Q: What does DFT (r2SCAN) give for Hf2SiN4 (Fd-3m)?
A: The net magnetic moment is 0.00 μB per atom.

Q: What does DFT (r2SCAN) give for the Co-Ni compound Co3Ni (Pm-3m)?
A: The net magnetic moment is 1.57 μB per atom.

Q: What does DFT (r2SCAN) give for WRe2Si5 (P4/mmm)?
A: The density is 11.02 g/cm³, the cohesive energy is 6.10 eV/atom and the states at Fermi level is 0.122 per eV per atom.

Task: estimate the DFT (r2SCAN) result for AlC2NSi2 (P3m1).
Answer: shear modulus 172 GPa and Young's modulus 408 GPa

Task: estimate the DFT (r2SCAN) result for Mg3BeSi2O8 (R3).
Answer: net magnetic moment 0.00 μB per atom

Q: What does hybrid DFT (HSE06) give for Al2HLiO4 (R-3m)?
A: The theoretical band gap is 8.11 eV.

Q: What does r2SCAN+rVV10 give for the Sc-Co-Ni compound Sc2CoNi (Fm-3m)?
A: The largest atomic moment is 1.36 μB, the magnetisation is 0.20 T, the size of the spin polarisation at Fermi level is 73 % and the lead of parallel spins over the best other order is 23 meV per magnetic atom.

Task: estimate the DFT (r2SCAN) result for the zinc tin oxide Zn2Sn3O8 (C2/m).
Answer: lattice thermal conductivity in its best direction at 300 K by the Boltzmann equation in r2SCAN 24.01 W/(m K) and ratio of the lattice thermal conductivity to the linear expansion at 300 K in r2SCAN 3.39 MW/m

Task: estimate the DFT (r2SCAN) result for TiTaN2 (P63/mmc) (remark: the magnetic order is undecided).
Answer: largest atomic moment 0.28 μB, magnetisation 0.13 T, size of the spin polarisation at Fermi level 5 % and lead of parallel spins over the best other order 2 meV per magnetic atom

Task: estimate the phonons alone in r2SCAN, at 300 K result for the Mg-Ag-Al compound MgAgAl (Cmcm).
Answer: mean free path of electrons at 300 K in r2SCAN 15.2 nm

Q: What does DFT (PBEsol) give for the Mg-Pt-Be compound MgPt2Be2 (P42/mnm)?
A: The density is 11.79 g/cm³, the energy above competing phases is -44 meV/atom and the states at Fermi level is 0.26 per eV per atom.

Task: estimate the r2SCAN, on the structure from HSE06 result for the bismuth zirconium titanium oxide Bi8Zr3Ti5O28 (P1).
Answer: electronic permittivity in r2SCAN 5.60

Q: What does DFT (r2SCAN) give for a (001) slab of molybdenum aluminum phosphide MoAlP (P4/nmm)?
A: The surface energy is 1.13 J/m².

Q: What does HSEsol give for ordered Mg0.25Cd0.75Te (Amm2) (remark: without LO-TO splitting)?
A: The highest zone-center phonon frequency is 255 cm⁻¹.

Task: estimate the DFT (r2SCAN) result for ordered Ge0.5Si0.5As (Pm) (remark: without LO-TO splitting).
Answer: highest zone-center phonon frequency 511 cm⁻¹

Q: What does DFT (r2SCAN) give for NaGeB3 (R-3m)?
A: The bulk modulus is 100 GPa.

Task: estimate the perturbation theory (r2SCAN) result for Bi4CuGeIr7Se8Te3 (R3) (temperature: 600, bands: hse06, carriers: electrons, doping: 19).
Answer: electronic permittivity, as AMSET was given it 19.8

Q: What does r2SCAN+rVV10 give for AsGaSZn (Pmm2)?
A: The shear modulus is 41 GPa and the Young's modulus is 104 GPa.

Q: What does DFT (r2SCAN) give for the ruthenium silicide RuSi2 (Cmce)?
A: The volume is 13.9 Å³ per atom.

Q: What does DFT (r2SCAN) give for BaSiF6 (R-3)?
A: The theoretical least direct gap is 8.87 eV.

Task: estimate the r2SCAN+U result for LiCoSiO4 (P4122).
Answer: theoretical band gap 3.45 eV

Task: estimate the r2SCAN+U result for silver vanadium trioxide (Pm) (remark: without LO-TO splitting).
Answer: highest zone-center phonon frequency 860 cm⁻¹
In experiments on AgVO3 (C2/c), the highest zone-centre phonon is 930 cm⁻¹ (powder, ATR-FTIR).

Q: What does r2SCAN+rVV10 give for Ba2O6SbZn (Fm-3m)?
A: The largest atomic moment is 0.16 μB, the magnetisation is 0.09 T, the size of the spin polarisation at Fermi level is 99 % and the lead of parallel spins over the best other order is 7 meV per magnetic atom.

Q: What does DFT (PBEsol) give for the hexagonal osmium monoboride(11-20) surface?
A: The surface energy is 3.77 J/m².

Q: What does DFT (r2SCAN) give for Cs2Rb2KTlCd2Ga2Se8 (P21)?
A: The formation energy is -1.10 eV per atom.

Q: What does DFT (r2SCAN) give for DyS (Fm-3m)?
A: The formation energy is -2.28 eV per atom.

Task: estimate the r2SCAN+rVV10 with the gap of HSE06, with independent particles result for NaLi3Mg2Cd2Bi4 (P-42m).
Answer: film's extinction coefficient k at 365 nm 2.44 and film's refractive index n at 365 nm 3.85

Task: estimate the hybrid DFT (HSE06) result for NiPtS2Br2 (P-3m1).
Answer: theoretical band gap 1.63 eV

Task: estimate the DFT (r2SCAN) result for Sn5TeS4 (Pnma).
Answer: shear modulus 15 GPa and Young's modulus 36 GPa

Q: What does DFT (r2SCAN) give for beryllium orthosilicate (I-4)?
A: The formation energy is -2.90 eV per atom.
As measured, Be2SiO4 (R-3) has a formation enthalpy of -3.1749 eV/atom (298 K).

Q: What does DFT (r2SCAN) give for the (101) surface of LiCuFeSnS4 (Pm)?
A: The surface energy is 0.29 J/m².

Task: estimate the DFT (r2SCAN) result for the Hf-Rh-Ir compound HfRhIr2 (P4/mmm).
Answer: net magnetic moment 0.00 μB per atom